Task: estimate the MACE-MPA-0 (machine-learned potential) result for ordered Sn0.5Ge0.5O2 in Cc.
Answer: volume 23.4 Å^3/atom

Task: estimate the DFT-LDA result for ordered Ge0.75Si0.25O2 in Immm (-2.4% uniaxial strain along [100]).
Answer: volume 8.6 Å^3/atom

Task: estimate the DFT (PBEsol) result for La2Rh2Cd in P4/mbm.
Answer: volume 22.4 Å^3/atom

Q: What does SevenNet-l3i5 (machine-learned potential) give for LaIr2 in Fd-3m (+1.2% uniaxial strain along [110])?
A: The volume is 19.4 Å^3/atom.
When unstrained LaIr2 (Fd-3m) is measured, the volume is 18.92 Å³/atom (diffraction).

Q: What does DFT (PBE) give for LaCuNCl in R3m (at 6 GPa)?
A: The volume is 21.6 Å^3/atom.

Q: What does PET-MAD-S 1.6 (machine-learned potential) give for CrTiRu2O8 in P2/m?
A: The volume is 10.1 Å^3/atom.

Q: What does PBE+D3(BJ) give for gallium(III) arsenide (-0.8% uniaxial strain along [110])?
A: The volume is 23.1 Å^3/atom.
As measured, unstrained GaAs (F-43m) has a volume of 22.59 Å³/atom (diffraction).

Task: estimate the MACE-MPA-0 (machine-learned potential) result for ZrV4N5 in Immm.
Answer: volume 9.5 Å^3/atom

Q: What does DFT (r2SCAN) give for BiPSe4 in Cmcm?
A: The volume is 31.2 Å^3/atom.

Task: estimate the DFT (PBEsol) result for TaTiC2 in P4/mmm (+1.6% uniaxial strain along [100]).
Answer: volume 10.6 Å^3/atom

Task: estimate the DFT (PBEsol) result for FePdNi2 in R3m (-3% uniaxial strain along [0001]).
Answer: volume 11.7 Å^3/atom

Task: estimate the PBE+U result for CuFeZr2F11 in C2/m.
Answer: volume 14.8 Å^3/atom

Task: estimate the DFT (r2SCAN) result for copper.
Answer: volume 11.6 Å^3/atom
Measurements on it find a volume of 11.49 Å³/atom (180 K, diffraction).

Q: What does DFT (PBEsol) give for InAgSe in Pmmm (at 15 GPa)?
A: The volume is 21.6 Å^3/atom.

Task: estimate the optB88-vdW result for Ni4AuAgSn4 in Pm.
Answer: volume 17.5 Å^3/atom

Q: What does DFT-LDA give for spinel MgGa2O4 in Fd-3m?
A: The volume is 10.2 Å^3/atom.

Q: What does DFT (PBE) give for w-BN in P63mc?
A: The volume is 6.0 Å^3/atom.
Measurements on BN (F-43m) find a volume of 5.91 Å³/atom (diffraction).

Task: estimate the DFT-LDA result for α-tin in Fd-3m (at 1.5 GPa).
Answer: volume 32.8 Å^3/atom
When Sn (Fd-3m) at ambient pressure is measured, the volume is 34.19 Å³/atom (diffraction).

Task: estimate the DFT-LDA result for NaCl-type yttrium monoselenide.
Answer: volume 22.4 Å^3/atom
In experiments on it, the volume is 23.76 Å³/atom (diffraction).

Task: estimate the rigid-ion Morse (force field) result for MgZn2O3 in Cm (+1.2% biaxial strain in the (100) plane).
Answer: volume 11.9 Å^3/atom

Q: What does DFT (PBE) give for wurtzite zinc sulphide in P63mc?
A: The volume is 20.1 Å^3/atom.
In the lab, it shows a volume of 19.81 Å³/atom (diffraction).

Task: estimate the DFT (PBEsol) result for YRu2P2 in I4/mmm (+1% uniaxial strain along [001]).
Answer: volume 15.3 Å^3/atom

Q: What does DFT (PBE) give for Sn3PO4F3 in R3 (-0.8% uniaxial strain along [1-100])?
A: The volume is 18.7 Å^3/atom.
Experiment gives unstrained Sn3PO4F3 (R3) a volume of 17.34 Å³/atom (diffraction).

Task: estimate the PET-MAD-S 1.6 (machine-learned potential) result for nickel disilicide in Fm-3m (at 8 GPa).
Answer: volume 12.4 Å^3/atom
Experiment gives NiSi2 (Fm-3m) at ambient pressure a volume of 13.17 Å³/atom (diffraction).